According to PET-MAD-S 1.6 (machine-learned potential), ordered PbS0.5Se0.5 (P3m1) has a V/N of 34.5 Å3/atom.

According to DFT-PBE, ordered GeS0.5Te0.5 (P4/mmm) has a V/N of 24.0 Å3/atom.

At the DFT-PBE level, PbSnSe2 (R-3m) shows a V/N of 28.9 Å3/atom.

At the PBE+D3(BJ) level, MgAl2SiO6 (P-3m1) shows a V/N of 10.2 Å3/atom.

At the DFT-PBEsol level, Pb2ScNbO6 (lead scandium niobate) (Amm2) shows a V/N of 13.7 Å3/atom.

According to PW91, rock-salt YBi (Fm-3m) has a V/N of 31.7 Å3/atom.

At the DFT-PBEsol level, ScInTe2Se (P2/m) shows a V/N of 26.6 Å3/atom.

According to DFT (LDA), SiC (silicon carbide) (P63/mmc) has a V/N of 8.2 Å3/atom. In the lab, SiC (R3m) shows a volume of 10.33 Å³/atom (diffraction).